Calculated properties

Q: What does r²SCAN+D3(BJ) give for PdNb<sub>2</sub>S<sub>3</sub>Se<sub>3</sub> in Cm, monoclinic?
A: The formation energy is -0.92 eV/atom.

Task: estimate the WC result for CsFeF<sub>4</sub> in Pbcm, orthorhombic (remark: not the ground state; doubtful: it includes the strain energy of another functional's geometry).
Answer: formation energy -2.38 eV/atom

Task: estimate the WC result for Mg4Y5Zn in P4/mmm (remark: doubtful: it includes the strain energy of another functional's geometry).
Answer: formation energy -0.14 eV/atom

Task: estimate the DFT (r2SCAN) result for RuSn<sub>5</sub>Pb<sub>3</sub> in P-62m, hexagonal.
Answer: formation energy 0.05 eV/atom

Task: estimate the PET-MAD-S 1.6 (machine-learned potential) result for Be<sub>6</sub>CdHgS<sub>8</sub> in F-43m, cubic.
Answer: formation energy -0.97 eV/atom

Task: estimate the r²SCAN+D3(BJ) result for InGeTe in R-3m, rhombohedral.
Answer: formation energy -0.26 eV/atom

Task: estimate the DFT (PBEsol) result for Ni<sub>2</sub>MoGe<sub>3</sub> in Pmc2<sub>1</sub>, orthorhombic.
Answer: formation energy -0.32 eV/atom

Q: What does DFT (PBEsol) give for ScZr<sub>4</sub>N<sub>4</sub> in I4/m, tetragonal?
A: The formation energy is -1.79 eV/atom.

Q: What does PET-OMAD-S (machine-learned potential) give for alpha-CV<sub>2</sub>?
A: The formation energy is -0.55 eV/atom.
In experiments on CV2 (phase not stated), the formation enthalpy is -147.5 kJ/mol (298 K).

Q: What does hybrid DFT (HSE06) give for PtSi in I4/mcm (remark: doubtful: it includes the strain energy of another functional's geometry)?
A: The formation energy is -0.72 eV/atom.
When PtSi (Pnma) is measured, the formation enthalpy is -120 kJ/mol, or -0.62 eV/atom (298.15 K).

Task: estimate the DFT (r2SCAN) result for Li<sub>3</sub>NbO<sub>4</sub> (lithium orthoniobate) in Pmn2<sub>1</sub>, orthorhombic.
Answer: formation energy -2.67 eV/atom

Task: estimate the r²SCAN+rVV10 result for W<sub>2</sub>Ru<sub>2</sub>Cu<sub>3</sub>Ni in Fmmm, orthorhombic.
Answer: formation energy 0.23 eV/atom

Q: What does PET-MAD-S 1.6 (machine-learned potential) give for ordered Hf<sub>0.75</sub>Zr<sub>0.25</sub>Re<sub>2</sub> in P3m1, trigonal?
A: The formation energy is -0.44 eV/atom.

Q: What does rMS-RPBEl give for CoTeS in P3m1, trigonal (remark: doubtful: it includes the strain energy of another functional's geometry)?
A: The formation energy is -0.20 eV/atom.

Q: What does DFT (r2SCAN) give for Na<sub>3</sub>AgAl<sub>2</sub>B<sub>2</sub>S<sub>8</sub> in C2, monoclinic?
A: The formation energy is -1.00 eV/atom.

Task: estimate the PET-MAD-S 1.6 (machine-learned potential) result for CsKCd<sub>2</sub>Sb<sub>2</sub> in P-3m1, trigonal.
Answer: formation energy -0.54 eV/atom